{"formula": "bilayer with W0.5Mo0.5S2 on top of PtSeTe", "xc": "r2SCAN+rVV10 with HSE06 band edges", "conduction-band edge of W0.5Mo0.5S2 above that of PtSeTe [eV]": -0.230}
{"formula": "cubic La2O3(110)/orthorhombic ZrGeTe4(010)", "xc": "r2SCAN+rVV10", "ideal work of separation [J/m²]": 0.523, "minimum interfacial distance [Å]": 2.08, "interface dipole potential step ΔV [eV]": -1.78}
{"formula": "Fm-3m TaN(100) on P42/nmc HfO2(001)", "xc": "r2SCAN+rVV10", "remark": "this method failed a lab check: work of separation", "ideal work of separation [J/m²]": 2.30}
{"formula": "face-centered cubic Ag(110) on an orthorhombic Ag2O3(010) substrate", "xc": "r2SCAN+rVV10 with HSE06 band edges", "remark": "this method failed a lab check: a barrier's change between two metals on one substrate", "Schottky barrier to the conduction band [eV]": 0.385, "Schottky barrier to the valence band [eV]": 1.32}
{"formula": "tetragonal Bi2O2Te(101)/trigonal La2O3(0001) junction, coincidence cell 2", "xc": "r2SCAN+rVV10 with HSE06 band edges", "valence-band edge of Bi2O2Te above that of La2O3 [eV]": 1.66, "conduction-band edge of Bi2O2Te above that of La2O3 [eV]": -3.41}
{"formula": "W3Ta electrode on a-HfO2", "xc": "r2SCAN meta-GGA", "remark": "a learned potential made the glass", "separated-electrode WF [eV]": 4.06, "W_sep (unrelaxed) [J/m²]": 3.13}
{"formula": "fcc Pd(100)/chalcopyrite CaGeN2(001)", "xc": "r2SCAN+rVV10", "minimum interfacial distance [Å]": 2.01, "interface dipole potential step ΔV [eV]": 1.31}
{"formula": "orthorhombic Sb2S3(100)/rhombohedral Bi2Te2Se(0001) junction", "xc": "r2SCAN+rVV10 with HSE06 band edges", "valence-band edge of Sb2S3 above that of Bi2Te2Se [eV]": -0.310, "conduction-band edge of Sb2S3 above that of Bi2Te2Se [eV]": 1.18}
{"formula": "AlP0.4375As0.5625/Ga0.8125In0.1875As heterojunction, pseudomorphic on GaAs(001)", "xc": "HSE06+SOC", "conduction-band edge of Ga0.8125In0.1875As above that of AlP0.4375As0.5625 [eV]": -0.0764, "valence-band edge of AlP0.4375As0.5625 above that of Ga0.8125In0.1875As [eV]": -0.803, "calculated band gap Eg of AlP0.4375As0.5625 [eV]": 1.91, "calculated band gap Eg of Ga0.8125In0.1875As [eV]": 1.03}
{"formula": "Co3Ni", "sg": "P63/mmc", "xc": "r2SCAN meta-GGA", "magnetization M [μB per atom]": 1.51}
{"formula": "orthorhombic BiVO4(010)/monoclinic AlGa3N4(010) [wurtzite (11-20)]", "xc": "r2SCAN+rVV10", "ideal work of separation [J/m²]": 1.74, "minimum interfacial distance [Å]": 1.77, "interface dipole potential step ΔV [eV]": 0.950}
{"formula": "Au on amorphous ZrO2", "xc": "r2SCAN meta-GGA", "remark": "a learned potential made the glass; this method failed a lab check: effective work function on HfO₂", "effective work function (EWF) [eV]": 4.90}
{"formula": "R-3c InF3(01-12) on P63mc ZnO(11-20)", "xc": "r2SCAN+rVV10", "ideal work of separation [J/m²]": 1.74, "minimum interfacial distance [Å]": 2.04, "interface dipole potential step ΔV [eV]": 1.21}
{"formula": "Fm-3m Al(100) on Fm-3m MnS(100)", "xc": "r2SCAN+rVV10 with HSE06 band edges", "remark": "this method failed a lab check: a barrier's change between two metals on one substrate", "Schottky barrier to the conduction band [eV]": 1.50, "Schottky barrier to the valence band [eV]": 1.32}
{"formula": "cubic SrTl(110) on a hexagonal In2Se3(10-10) substrate", "xc": "r2SCAN+rVV10 with HSE06 band edges", "remark": "this method failed a lab check: a barrier's change between two metals on one substrate", "Schottky barrier to the conduction band [eV]": 0.183, "Schottky barrier to the valence band [eV]": 1.68}
{"formula": "cubic ZrO2(111)/orthorhombic MgTe2O5(010) junction", "xc": "r2SCAN+rVV10 with HSE06 band edges", "valence-band edge of ZrO2 above that of MgTe2O5 [eV]": -1.39, "conduction-band edge of ZrO2 above that of MgTe2O5 [eV]": 0.331}
{"formula": "Cd0.125Zn0.875O/ZnO on Cd0.125Zn0.875O(0001)", "xc": "HSE06+SOC", "conduction-band edge of ZnO above that of Cd0.125Zn0.875O [eV]": 0.261, "calculated band gap Eg of Cd0.125Zn0.875O [eV]": 2.14, "calculated band gap Eg of ZnO [eV]": 2.48}
{"formula": "P-4m2 InGaP2(100) [zincblende (110)] on R-3m LaCuO2(01-12), fit 2", "xc": "r2SCAN+rVV10", "ideal work of separation [J/m²]": 0.695, "minimum interfacial distance [Å]": 2.17, "interface dipole potential step ΔV [eV]": 1.07}
{"formula": "tetragonal PrOCl(001)/rhombohedral BaTiO3(11-20) junction", "xc": "r2SCAN+rVV10 with HSE06 band edges", "remark": "4f levels left out", "valence-band edge of PrOCl above that of BaTiO3 [eV]": -0.0764, "conduction-band edge of PrOCl above that of BaTiO3 [eV]": 2.15}
{"formula": "V(110) contact to WSe2 monolayer", "xc": "r2SCAN+rVV10 with HSE06 band edges", "remark": "this method failed a lab check: a barrier's change between two contacts, against spectra", "Schottky barrier to the conduction band [eV]": 0.827, "Schottky barrier to the valence band [eV]": 0.922}
{"formula": "Pm-3m ScPt(110) on P42/mnm TiO2(110)", "xc": "r2SCAN+rVV10 with HSE06 band edges", "remark": "this method failed a lab check: a barrier's change between two metals on one substrate", "Schottky barrier to the conduction band [eV]": 0.397, "Schottky barrier to the valence band [eV]": 2.98}
{"formula": "Si0.375Ge0.625/Si0.8125Ge0.1875 on Ge(001)", "xc": "HSE06+SOC", "conduction-band edge of Si0.8125Ge0.1875 above that of Si0.375Ge0.625 [eV]": -0.414, "valence-band edge of Si0.375Ge0.625 above that of Si0.8125Ge0.1875 [eV]": 0.208, "calculated band gap Eg of Si0.375Ge0.625 [eV]": 0.719, "calculated band gap Eg of Si0.8125Ge0.1875 [eV]": 0.513}
{"formula": "cubic HfC(100) on a cubic CaO(100) substrate", "xc": "r2SCAN+rVV10 with HSE06 band edges", "remark": "this method failed a lab check: a barrier's change between two metals on one substrate", "Schottky barrier to the conduction band [eV]": 1.67, "Schottky barrier to the valence band [eV]": 3.64}
{"formula": "cubic bismuth tin oxide", "xc": "r2SCAN meta-GGA", "lattice mismatch strain on 4H-SiC(0001) (best symmetry-preserving match) [%]": 18.1, "MCIA on 4H-SiC(0001) (mismatch ≤ 2%) [Å²]": 230, "misfit strain for the best simple symmetry-preserving match to 4H-SiC(0001) [%]": 18.1, "lattice mismatch strain on 4H-SiC(0001) (best simple match) [%]": 18.1}
{"formula": "monoclinic Li3TaO4(001)/cubic BaZrO3(100)", "xc": "r2SCAN+rVV10", "ideal work of separation [J/m²]": 2.25, "minimum interfacial distance [Å]": 2.04, "interface dipole potential step ΔV [eV]": 0.766}
{"formula": "thallium indium sulfide", "sg": "R-3m", "xc": "HSE06 hybrid DFT", "calculated Eg^dir [eV]": 1.87, "calculated band gap in the presence of spin-orbit coupling [eV]": 1.21, "observed": "TlInS2 (layered, C2/c): smallest direct gap = 2.58 eV (10 K, absorption and reflection spectroscopy); TlInS2 (monoclinic layered, C2/c): band gap = 2.23 eV (300 K, optical measurements)"}
{"formula": "cubic LiZn(111)/monoclinic AlGa3N4(010) [wurtzite (11-20)]", "xc": "r2SCAN+rVV10", "remark": "this method failed a lab check: work of separation", "ideal work of separation [J/m²]": 1.56}
{"formula": "face-centered cubic Ag(110)/orthorhombic Ba3P4(010)", "xc": "r2SCAN+rVV10", "minimum interfacial distance [Å]": 2.45, "interface dipole potential step ΔV [eV]": 1.59}
{"formula": "rhombohedral CaMgC2O6(10-11)/hexagonal CuAlO2(11-20) junction", "xc": "r2SCAN+rVV10 with HSE06 band edges", "valence-band edge of CaMgC2O6 above that of CuAlO2 [eV]": -2.73, "conduction-band edge of CaMgC2O6 above that of CuAlO2 [eV]": 0.964}
{"formula": "R-3c NdAlO3(11-20) on C2221 BaNb2O6(010)", "xc": "r2SCAN+rVV10 with HSE06 band edges", "remark": "4f levels left out", "valence-band edge of NdAlO3 above that of BaNb2O6 [eV]": 0.444, "conduction-band edge of NdAlO3 above that of BaNb2O6 [eV]": 1.78}
{"formula": "P4/mmm TiAl(110) on F-43m TiNiSn(110)", "xc": "r2SCAN+rVV10", "remark": "this method failed a lab check: work of separation", "ideal work of separation [J/m²]": 2.99}
{"formula": "W(110)/Hf-terminated SrHfO3(010) interface", "xc": "r2SCAN+rVV10", "remark": "this method failed a lab check: a work of adhesion's change between two substrates", "ideal work of separation [J/m²]": 1.81, "interfacial work of adhesion (bounded above by 2γ of the metal) [J/m²]": 1.81, "Young contact angle θY [deg]": 122}